{"compound": "orpiment (As2S3)", "space_group": "P21/c", "method": "revM11", "theoretical direct gap E_g,dir [eV]": 8.079, "lab value": "As2S3 (phase not stated): smallest direct gap = 2.9 eV (single crystal, 10 K, strong direct-transition edge, optical absorption)"}
{"compound": "ordered CdS0.625Se0.125Te0.25", "space_group": "P2/m", "method": "r²SCAN", "V/N [Å³/atom]": 22.7}
{"compound": "CdCN2", "space_group": "R-3m", "system": "biaxially strained by -1.6% in the (0001) plane", "method": "HSE06", "cell length a [angstrom]": 3.520, "cell length c [angstrom]": 14.67, "density ρ [g/cm³]": 4.824, "mean nearest-neighbour distance [angstrom]": 1.511, "shortest N–neighbor distance in the first coordination shell [angstrom]": 1.224, "maximum first-shell bond length around nitrogen [angstrom]": 1.224, "lab value": "unstrained CdCN2 (R-3m): a = 3.532, c = 14.555 Å (diffraction)"}
{"compound": "CsPbBr3", "space_group": "P4/mbm", "system": "biaxially strained by +2.4% in the (001) plane", "method": "PBEsol", "V/N [Å³/atom]": 40.7, "lab value": "unstrained CsPbBr3 (Pnma): volume = 39.66 Å³/atom (293 K, diffraction)"}